Calculated properties

## hexagonal Al9Pd2Ba [P6/mmm], neutral Al-on-Pd antisite defect (Al_Pd), 24-atom host supercell, chemical potentials taken from the elemental phases
DFT-HSE06 results
remark: doubtful: it includes the strain energy of another functional's geometry
E_f: 3.85 eV

## trigonal Co2Cu2In3Sb3 [P3m1], Ru-for-Co substitution (Ru_Co) (next to 1 Cu, 1 In and 6 Sb), site fraction 1/6
DFT-PBEsol results
substitution energy E_sub: 0.03 eV

## tetragonal Al3Ru2Mg(110) slab [P4/mmm], 8.7-Å-thick slab
r2SCAN+D3(BJ)-ATM+SOC results
computed energy band gap: 0.00 eV

## CaBiO2I [Cmcm], (110) surface, 20.9 Å film
DFT-HSE06 results
electron affinity (EA): 2.09 eV

## trigonal AgPt2Te3 [P-3m1], neutral Te self-interstitial (Te_i), 36-atom host supercell, chemical potentials taken from the elemental phases
DFT-HSE06 results
remark: doubtful: it includes the strain energy of another functional's geometry
E_f: 0.87 eV

## MoVTe4 [Cm], sheet, 2 layers
HISS+SOC results
DOS within ~0.2 eV of EF: 0.326 states/eV per atom

## hexagonal BN (boron nitride) [P-6m2], Au-for-B substitution (Au_B) (site 1 of 2), 5.56% Au-doped
DFT-HSE06 results
computed width of the largest electronic gap close to EF: 1.891 eV
computed gap between the highest occupied and lowest unoccupied levels: 1.721 eV
cell spin magnetic moment: 1.994 Bohr magnetons
maximum site-projected spin moment: 0.395 Bohr magnetons
measured: undoped BN (P-6m2): optical gap = 6.04 eV (deep-UV cryogenic micro-photoluminescence of the exciton)

## triclinic Al9TaTi2 [P-1]
DFT-PBEsol results
DOS within ~0.4 eV of EF: 0.351 states/eV per atom

## orthorhombic In3Pt2Sr(110) slab [Cmcm], 20.2-Å-thick slab
DFT-HSE06 results
computed energy band gap: 0.00 eV

## Nb2Ti3C5 [C2/m], (110) surface, 8.7 Å film
r2SCAN+D3(BJ)-ATM results
γ_surf: 3.95 J m⁻²

## tetragonal ordered PbSe0.5Te0.5 [I41/amd]
DFT-HSE06 results
computed energy band gap: 0.82 eV
measured: PbSe0.5Te0.5 (alloy, Fm-3m): band gap = 0.3 eV (300 K, optical gap)

## tetragonal ordered Ga0.2Al0.8As(100) slab [I-4m2], 4.0-Å-thick slab
DFT-PBEsol results
γ_surf: 0.65 J m⁻²